Computed values

rhombohedral CdZnSeTe in R3m, -1.2% biaxial strain in the (10-10) plane
functional: Stillinger-Weber (force field)
energy relative to the unstrained cell: 2.626 meV/atom
mean in-plane stress, positive in tension: -1.248 GPa

orthorhombic GeO2 (germanium dioxide) in Ima2
functional: PBEsol
volume: 19.2 Å³ per atom
measured: GeO2 (P42/mnm): volume 9.20 Å³/atom (diffraction)

tetragonal Lu2ScAlO6 in P4/mmm
functional: PBEsol
mean electron mass: 0.46 electron masses

orthorhombic CdSnSbCl in Amm2
functional: PBEsol
density: 6.366 g/cm³
mean distance to the nearest neighbour: 2.960 Å
lattice constant a: 3.493 Å
lattice constant b: 4.784 Å
lattice constant c: 12.12 Å
mean distance from the Cd site to its 11 nearest neighbours: 3.288 Å

trigonal ordered Sn0.2Si0.8C in P3m1
functional: r2SCAN
mean electron mass: 0.36 electron masses

tetragonal CuZnO2 in P-4m2
functional: PBEsol
bulk modulus: 145 GPa

ZnO in F-43m, -1% biaxial strain in the (111) plane
functional: PBE
lowest optical phonon at the zone centre (negative if imaginary): 369.7 cm⁻¹

tetragonal barium titanate in P4mm, -2% biaxial strain in the (110) plane
functional: MACE-MPA-0+D3(BJ) (machine-learned potential)
volume: 12.7 Å³ per atom
measured: unstrained BaTiO3 (P4mm): volume 12.86 Å³/atom (diffraction)

orthorhombic Mo3ReS8 in Pmm2, +0.8% biaxial strain in the (010) plane
functional: rev-vdW-DF2
volume: 18.0 Å³ per atom

α-boron, +2.4% shear strain between [1-100] and [0001]
functional: GW (G₀W₀@PBE)
calculated band gap: 1.91 eV
measured: unstrained B (β-rhombohedral, R-3m): band gap 1.56 eV (intrinsic, approximate)

hexagonal CaCuP in P6_3/mmc
functional: r2SCAN
lowest optical phonon at the zone centre (negative if imaginary): 102.0 cm⁻¹

CoAuCuIn in F-43m
functional: revPBE
remark: doubtful: it includes the strain energy of another functional's geometry
energy of formation: 0.19 eV per atom

tetragonal B2TaNbO8 in I-4m2
functional: LDA
hole mass (harmonic mean over directions): 1.838 m_e

monoclinic ordered Sn0.5Si0.5O2 in C2
functional: HSE06@PBE
calculated band gap: 4.41 eV

Y2ScInN4 in R3m
functional: SevenNet-0+D3(BJ) (machine-learned potential)
bulk modulus: 163 GPa

trigonal MgCdZn2O4 in P3m1
functional: HSE06@PBE
calculated band gap: 1.93 eV

monoclinic InSbSeTe2 in Cm, on the lattice of BiSbSeTe2
functional: PBEsol
calculated smallest direct gap: 0.339 eV

SnSiC2 in P-4m2, -0.5% biaxial strain in the (100) plane
functional: GW (G₀W₀@PBE)
calculated smallest direct gap: 2.653 eV

monoclinic TaMo7 in C2/m, at 16 GPa
functional: PBE
density of states within about 0.2 eV of the Fermi level: 0.543 states/eV per atom

tetragonal ordered Sn0.0625Ge0.0625Si0.875 in P-42m
functional: MACE-MPA-0 (machine-learned potential)
volume: 21.5 Å³ per atom

trigonal ordered Cd0.25Zn0.75S in P3m1, +2.4% uniaxial strain along [0001], other dimensions held
functional: PBE
static permittivity: 10.0

tetragonal Fe2CoPt in P4mm
functional: MACE-MPA-0 (machine-learned potential)
volume: 12.9 Å³ per atom

rhombohedral NiZnTi2O6 in R3
functional: PBEsol
energy of formation: -2.33 eV per atom

rutile HfO2 in P42/mnm, +2.4% uniaxial strain along [100]
functional: PBEsol
energy relative to the unstrained cell: 2.942 meV/atom
uniaxial stress, positive in tension: 3.318 GPa